DFT results

Within DFT-PBE, cubic S3TiY [Pm-3m] (remark: doubtful) is found to have a N(E) within ~0.2 eV of EF of 0.379 states/eV per atom.
Within DFT-PBEsol, monoclinic LaNb2O8Y [C2] (+1.5% biaxial strain in the (010) plane) is found to have an energy relative to the unstrained structure of 4.807 meV per atom and a mean in-plane normal stress in the tension-positive convention of 4.155 GPa.
tetragonal KO6Sn2Y [I-42m] was studied in AM05 (remark: doubtful: it includes the strain energy of another functional's geometry), where its heat of formation equals -2.0 eV atom⁻¹.
monoclinic CGeSi6 [Cm] was studied in GFN1-xTB (tight binding), where its N(E) within ~0.2 eV of EF equals 0.050 states/eV per atom.
Within DFT-PBEsol, a free-standing 2D crystal of GaS (+0.75% uniaxial strain in its plane, at right angles to a shortest lattice vector) is found to have an ionization potential (IP) of 6.2 eV.
hexagonal ordered In0.5Ga0.5Se [P6_3mc] (-1.5% biaxial strain in the (0001) plane) was studied in PBE+D3(BJ), where its lattice parameter along the a axis equals 3.831 Å, its lattice constant c equals 16.52 Å, its mass per unit volume equals 5.416 g/cc, its average distance from each atom to its closest neighbor equals 2.557 Å, its d_min(Ga–first shell) equals 2.500 Å and its first-shell Ga bond distance (max.) equals 2.613 Å.
Within revPBE, tetragonal CuRu [P4/mmm] is found to have a N(E) within ~0.2 eV of EF of 1.469 states/eV per atom and a mean Fermi velocity ⟨vF⟩ of 3.531 10⁵ m/s.
Within DFT-PBE, orthorhombic GaInPSb [Pmm2] is found to have a mean atomic volume of 28 Å³/atom.
La3AlGe [Pm-3m] was studied in PET-OMat-S (machine-learned potential), where its heat of formation equals -0.1 eV atom⁻¹.
Within DFT-PBE, tetragonal Pb3SnTe4 [P4/mmm] (-1.2% biaxial strain in the (001) plane) is found to have a hole effective mass mh* harmonically averaged over directions of 0.080 m_0, an energy relative to the unstrained structure of 3.791 meV per atom and a mean in-plane normal stress in the tension-positive convention of -1.494 GPa.
monoclinic AlAs6Ga5 [Cm] was studied in DFT-PBE, where its mean atomic volume equals 24 Å³/atom.
InBP2 [R3m] (-2% biaxial strain in the (0001) plane) was studied in DFT-PBE, where its lattice parameter along the a axis equals 3.609 Å, its lattice constant c equals 19.09 Å, its mass per unit volume equals 4.340 g/cc, its average distance from each atom to its closest neighbor equals 2.125 Å, its d_min(In–first shell) equals 2.444 Å and its first-shell In bond distance (max.) equals 2.541 Å.
Within DFT-PBE, orthorhombic ordered W0.5Mo0.5N [Imm2] (-2.4% uniaxial strain along [010]) is found to have a mean atomic volume of 10 Å³/atom.
cubic ordered Si0.625Ge0.375 [P-43m] (-1.5% uniaxial strain along [110]) was studied in DFT-PBEsol, where its calculated lowest direct band-gap energy E_dir equals 0.233 eV.
trigonal Al4GaN6Y [P3m1] was studied in DFT-PBE, where its average electron effective mass equals 0.29 m_0.
Within DFT (LDA), 2H-MoTe2 [P6_3/mmc] is found to have a calculated energy gap of 0.7 eV. Measurements on it find a band gap of 1.0 eV (2H, bulk, indirect).
monoclinic Ge3N8Si2Sn [Pm] (+0.5% biaxial strain in the (001) plane) was studied in PET-OMat-S (machine-learned potential), where its mean atomic volume equals 13 Å³/atom.
Within DFT-PBE, orthorhombic FeSc3Si2 [Pnma] is found to have a lattice parameter along the a axis of 10.76 Å, a lattice parameter b of 4.076 Å and a lattice constant c of 9.627 Å.
Within DFT-r2SCAN, tetragonal Se5TaV [I4mm] (at 2 GPa) is found to have a N(E) within ~0.2 eV of EF of 0.591 states/eV per atom.
Within DFT (LDA), monoclinic ordered GeS0.25Se0.75 [Cc] is found to have an average electron effective mass of 0.26 m_0.
Within DFT-PBEsol, rhombohedral FeNi3 [R-3m] (+1.5% biaxial strain in the (0001) plane) is found to have a N(E) within ~0.2 eV of EF of 1.229 states/eV per atom, a mean Fermi velocity ⟨vF⟩ of 2.616 10⁵ m/s, a spin polarisation near the Fermi level of -69.38 %, a max. atomic spin moment ms of 2.462 Bohr magnetons, an energy relative to the unstrained structure of 6.298 meV per atom and a mean in-plane normal stress in the tension-positive convention of 6.162 GPa. Measurements on unstrained FeNi3 (Pm-3m) find an ordered moment of 2.75 μB (for Fe, neutron diffraction).
Within PET-OMAD-S (machine-learned potential), rhombohedral ordered InTe0.5S0.5 [R-3m] (remark: without LO-TO splitting) is found to have a top zone-centre optical mode of 144 cm-1.
Within DFT-PBE, alpha-AlC2Ti3 (+3% uniaxial strain along [11-20]) is found to have a N(E) within ~0.4 eV of EF of 0.327 states/eV per atom, an energy relative to the unstrained structure of 10.89 meV per atom and an axial stress under uniaxial loading (tensile positive) of 9.003 GPa.
Within DFT-PBEsol, orthorhombic Cs2LiTe3 [Cmcm] is found to have a mean atomic volume of 45 Å³/atom.
Within SevenNet-l3i5 (machine-learned potential), MnTiN2 [P63/mmc] (remark: not the ground state; without LO-TO splitting) is found to have a top zone-centre optical mode of 613 cm-1.
Within DFT-PBE, tetragonal Hf2O9Pb3Sn [P4mm] is found to have a hole effective mass mh* harmonically averaged over directions of 0.745 m_0.
Within DFT-PBEsol, tetragonal PbS5Zn4 [I-4m2] is found to have an average electron effective mass of 0.68 m_0.
trigonal I3Sb (at 8 GPa) was studied in PBE+D3(BJ) (remark: without LO-TO splitting), where its top zone-centre optical mode equals 194 cm-1. Experimentally, I3Sb (R-3) at ambient pressure has a highest zone-centre phonon of 177 cm⁻¹ (powder, Au mode, dispersed in Nujol, infrared absorption).
Within vdW-DF-cx, tetragonal LiNbO4Zn [P4_122] (+1.6% uniaxial strain along [001], other dimensions held) is found to have a hole effective mass mh* harmonically averaged over directions of 2.696 m_0.
orthorhombic BFePd [Ima2] was studied in DFT-r2SCAN (remark: doubtful: it includes the strain energy of another functional's geometry), where its heat of formation equals 0.0 eV atom⁻¹.
Within HSE06@PBE, o-HfO2 [Pca2_1] (-2% uniaxial strain along [100]) is found to have a calculated energy gap of 6.2 eV. Measurements on HfO2 (phase not stated) find a band gap of 6.0 eV (gate oxide).
tetragonal ordered W0.75Mo0.25O3 [P4] (-1% biaxial strain in the (001) plane) was studied in DFT-PBEsol, where its mean atomic volume equals 13 Å³/atom.